{"formula": "H4CaMgO4", "sg": "C2/m", "xc": "SevenNet-l3i5+D3(BJ) (machine-learned potential)", "remark": "without LO-TO splitting", "highest-frequency Γ mode without LO–TO splitting [cm⁻¹]": 3749}
{"formula": "ZrNb3Si4", "sg": "Pm", "xc": "PET-MAD-S 1.6 (machine-learned potential)", "formation enthalpy [eV atom⁻¹]": -0.7}
{"formula": "ordered Hf0.5Ti0.5O2", "sg": "P-4m2", "xc": "SevenNet-0 (machine-learned potential)", "cell volume per atom [Å3/atom]": 11}
{"formula": "ScAlO3", "sg": "Cm", "xc": "PBE", "conduction-band effective mass [m₀]": 0.82}
{"formula": "Fe2Mo", "sg": "P63/mmc", "xc": "PBE", "remark": "doubtful", "cell volume per atom [Å3/atom]": 12}
{"formula": "rock-salt ZrN", "sg": "Fm-3m", "case": "+3% uniaxial strain along [111]", "xc": "PBE", "cell volume per atom [Å3/atom]": 12, "observed": "unstrained ZrN (Fm-3m): volume 11.99 Å³/atom (diffraction)"}
{"formula": "La2FeAlO6", "sg": "R-3", "case": "-1.5% biaxial strain in the (0001) plane", "xc": "PBE", "remark": "not the ground state", "lattice parameter a [Å]": 5.454, "lattice parameter c [Å]": 13.50, "crystal density [g/cm3]": 6.542, "mean nearest-neighbour distance [Å]": 2.019, "minimum first-shell distance around Al [Å]": 1.907, "longest center-to-vertex distance in the Al coordination polyhedron [Å]": 1.907}
{"formula": "ordered Mg0.5Zn0.5Se", "sg": "Cm", "case": "uniaxial strain ε = +1.2% along [001]", "xc": "HSE06@PBE", "calculated minimum direct band gap [eV]": 2.796}